[r²SCAN+D3(BJ)] BrGaS [No. 31]: volume per atom = 25.5 Å³ per atom
[Stillinger-Weber (force field)] ordered Cd₀.₆Hg₀.₄Te [No. 160]: lowest Γ-point phonon frequency excluding acoustic modes (imaginary reported as negative) = 25.82 cm⁻¹
[TASK] SeZn [No. 156], (0001) biaxial strain, ε = +3%: theoretical electronic band gap = 2.59 eV [observed: unstrained SeZn (F-43m): band gap 2.8 eV (0 K)]
[HSE] BN [Fmm2], +3.6% shear strain between [001] and [010]: theoretical electronic band gap = 4.71 eV [observed: unstrained BN (hexagonal, P63/mmc): band gap 6.4 eV (approximate)]
[r²SCAN] MgCdSe2 [P21/m]: volume per atom = 24.7 Å³ per atom
[r²SCAN] SrAgO2 [P4/mmm]: C13 = 29.07 GPa, C33 = 142.0 GPa, C44 = 27.84 GPa, Poisson's ratio (Voigt–Reuss–Hill average) = 0.283, vL (polycrystal) = 5.280 km s⁻¹, isotropic aggregate VS = 2.904 km s⁻¹
[GGA-PBEsol] CSiSn [No. 164]: lowest Γ-point phonon frequency excluding acoustic modes (imaginary reported as negative) = 71.01 cm⁻¹
[HSE] CuPt₄ [No. 69]: volume per atom = 14.5 Å³ per atom
[SCAN0] cubic GaSb, (111) biaxial strain, ε = +1.6%: theoretical electronic band gap = 1.08 eV [observed: unstrained GaSb (zincblende, F-43m): band gap 0.81 eV (4 K)]
[PET-OMAD-S+D3(BJ) (machine-learned potential)] ordered Cd₀.₅Mg₀.₅S₀.₇₅Te₀.₂₅ [No. 160] (remark: without LO-TO splitting): maximum zone-center phonon frequency (no LO-TO splitting) = 364 cm⁻¹
[DFT-LDA] ordered BeZn₀.₅Hg₀.₅S₂ [No. 111], (001) biaxial strain, ε = -0.5%: theoretical electronic band gap = 1.80 eV
[GGA-PBEsol] Y2Sc3N5 [R3m]: static dielectric constant ε0 = 13.4